First-principles data

tetragonal AuRhTa (I4mm) (biaxial ε_∥ = -2.4%, (001) plane) was studied in r²SCAN, where its a equals 3.286 Å, its unit cell dimension c equals 8.878 Å, its density equals 16.66 g/cm3, its average nearest-neighbor distance ⟨d_NN⟩ equals 2.693 Å, its shortest Ta–neighbor distance in the first coordination shell equals 2.632 Å and its first-shell Ta bond distance (max.) equals 3.286 Å.
Within r²SCAN, orthorhombic SnGe₁₀C₃ (Imm2) is found to have an a of 3.612 Å, a unit-cell parameter b of 3.848 Å, a unit cell dimension c of 37.92 Å, a density of 5.552 g/cm3 and an average nearest-neighbor distance ⟨d_NN⟩ of 2.254 Å.
monoclinic Cr₅CsSe₈ (C2/m) (0.5 GPa) was studied in r²SCAN, where its a equals 18.98 Å, its unit-cell parameter b equals 3.685 Å, its unit cell dimension c equals 9.191 Å, its density equals 5.474 g/cm3, its average nearest-neighbor distance ⟨d_NN⟩ equals 2.583 Å and its shortest Cr–neighbor distance in the first coordination shell equals 2.479 Å.
Within r²SCAN, rhombohedral In₂Hf₃ (R3̄m) (2 GPa) is found to have an a of 4.916 Å, a unit cell dimension c of 15.21 Å, a density of 11.97 g/cm3 and an average nearest-neighbor distance ⟨d_NN⟩ of 2.945 Å.
monoclinic PtHf₂Se₃Te₃ (Cm) (uniaxial strain ∥ [100]: -0.8%) was studied in HSE06+D3, where its a equals 14.52 Å, its unit-cell parameter b equals 3.850 Å, its unit cell dimension c equals 8.920 Å, its density equals 8.181 g/cm3, its average nearest-neighbor distance ⟨d_NN⟩ equals 2.633 Å and its shortest Pt–neighbor distance in the first coordination shell equals 2.521 Å.
Within r²SCAN, Ag6ZnGa (P-6m2) (at 3 GPa) is found to have an a of 5.684 Å, a unit cell dimension c of 4.643 Å, a density of 9.999 g/cm3, an average nearest-neighbor distance ⟨d_NN⟩ of 2.818 Å, a shortest Zn–neighbor distance in the first coordination shell of 2.832 Å and a first-shell Zn bond distance (max.) of 2.842 Å.
Within r²SCAN, tetragonal Co₉B₂Ge₄ (I4̄2m) is found to have an a of 8.667 Å, a unit cell dimension c of 4.267 Å, a density of 8.728 g/cm3, an average nearest-neighbor distance ⟨d_NN⟩ of 2.171 Å, a shortest B–neighbor distance in the first coordination shell of 2.118 Å and a first-shell B bond distance (max.) of 2.151 Å.
tetragonal Co₂YBaO₅ (P4/mmm) (ferromagnetic order) was studied in r²SCAN, where its a equals 3.889 Å, its unit cell dimension c equals 7.347 Å, its density equals 6.339 g/cm3 and its average nearest-neighbor distance ⟨d_NN⟩ equals 2.079 Å. Experimentally, Co2YBaO5 (P4/mmm) has a = 3.891, c = 7.499 Å (diffraction).
rhombohedral Zn₆MgSe₅Te₂ (R3m) (biaxial ε_∥ = -1.6%, (0001) plane) was studied in r²SCAN, where its a equals 4.055 Å, its unit cell dimension c equals 71.79 Å, its density equals 5.198 g/cm3, its average nearest-neighbor distance ⟨d_NN⟩ equals 2.489 Å, its shortest Te–neighbor distance in the first coordination shell equals 2.563 Å and its first-shell Te bond distance (max.) equals 2.668 Å.
Within r2SCAN+D3(BJ), C11H6ClO3P (P-1) (remark: doubtful: two programs disagree under rVV10) is found to have an a of 6.950 Å.
Within r²SCAN, tetragonal Co₁₀Cu₂MoW₃ (P4/mmm) (7.5 GPa) is found to have an a of 5.132 Å, a unit cell dimension c of 6.877 Å, a density of 12.51 g/cm3, an average nearest-neighbor distance ⟨d_NN⟩ of 2.495 Å, a shortest Co–neighbor distance in the first coordination shell of 2.491 Å and a first-shell Co bond distance (max.) of 2.569 Å.
orthorhombic NbTi₂Sb (Ama2) was studied in r²SCAN, where its a equals 5.237 Å, its unit-cell parameter b equals 7.317 Å, its unit cell dimension c equals 7.469 Å, its density equals 7.204 g/cm3 and its average nearest-neighbor distance ⟨d_NN⟩ equals 2.682 Å.
hexagonal Ga₂La (P6/mmm) (biaxial ε_∥ = -3.6%, (112̄0) plane) was studied in GGA-PBEsol, where its a equals 4.202 Å, its unit cell dimension c equals 4.210 Å, its density equals 6.990 g/cm3, its average nearest-neighbor distance ⟨d_NN⟩ equals 2.671 Å, its shortest Ga–neighbor distance in the first coordination shell equals 2.420 Å and its first-shell Ga bond distance (max.) equals 2.481 Å. When unstrained Ga2La (AlB2 type, P6/mmm) is measured, a = 4.32, c = 4.396 Å.
Within r2SCAN+D3(BJ), trigonal VHf₂S₂Se₄ (P3̄m1) (uniaxial strain ∥ [0001]: +1.6%) is found to have an a of 3.612 Å, a unit cell dimension c of 18.30 Å, a density of 6.328 g/cm3, an average nearest-neighbor distance ⟨d_NN⟩ of 2.559 Å, a shortest S–neighbor distance in the first coordination shell of 2.525 Å and a first-shell S bond distance (max.) of 2.525 Å.
Within r²SCAN, Al4PAsSb2 (I-42m) is found to have an a of 5.881 Å, a unit cell dimension c of 23.45 Å, a density of 3.747 g/cm3 and an average nearest-neighbor distance ⟨d_NN⟩ of 2.503 Å.
Within r²SCAN, Hf2TaSi2 (P4/mbm) is found to have an a of 6.798 Å, a unit cell dimension c of 3.693 Å, a density of 11.56 g/cm3 and an average nearest-neighbor distance ⟨d_NN⟩ of 2.568 Å.